edgarbaileyite (Hg6Si2O7), biaxially strained by -2% in the (010) plane; HSE06@PBE; theoretical energy band gap: 2.32 eV
α-Ga4GeO8; DFT-LDA; theoretical energy band gap: 2.13 eV
cubic Ca3PCl3, [110]–[001] shear strain: +3.6%; GGA-PBEsol; theoretical energy band gap: 1.55 eV
ordered InGa0.5Al0.5O3 (Cm, No. 8), [100]–[010] shear strain: +6.75%; HSE06@PBE; theoretical energy band gap: 2.98 eV
beta-BiI (C2/m, No. 12), initial space group C2/m, form 1; PBE+D3(BJ); theoretical energy band gap: 0.59 eV; vs experiment: band gap 0.14 eV (ARPES on cleaved)
SrZrO3 (Pm-3m, No. 221), under 20 GPa pressure; GW (G0W0@PBE); theoretical energy band gap: 5.22 eV
Si5GeN8 (Pm), +1.5% biaxial strain in the (001) plane; HSE06@PBE; theoretical energy band gap: 5.19 eV
Be3La2P4 (P-6m2); HSEsol; theoretical energy band gap: 0.00 eV